Simulation summary

LiMnVO4 (Cmcm)
functional: r2SCAN
magnetic moment: 0.00 μB per atom

Ni2B6O11 (C2)
functional: r2SCAN+U
shear modulus: 91 GPa
Young's modulus: 238 GPa

BrCl (Cmcm), no spin
functional: r2SCAN+rVV10
formation energy: -0.13 eV per atom

Tl4SnTe3 (R-3m)
functional: r2SCAN+rVV10
volume: 34.3 Å³ per atom
experiment: Tl4SnTe3 (I4/mcm): volume = 31.84 Å³/atom (diffraction)

BaSe (#194)
functional: r2SCAN+rVV10
formation energy: -2.32 eV per atom
experiment: BaSe (Fm-3m): formation enthalpy = -89 kcal/mol (298.15 K)

MnBrCl (#33)
functional: r2SCAN+U
density: 3.84 g/cm³
energy above competing phases: 45 meV/atom

NiNbO₄ (#109)
functional: r2SCAN
magnetic moment: 0.17 μB per atom

ilmenite-type AgSbO₃
functional: DD-r2SCANH with spin-orbit coupling
calculated band gap: 2.63 eV
experiment: optical gap = 2.5 eV (at room temperature, by spectroscopic ellipsometry, on a pressed pellet)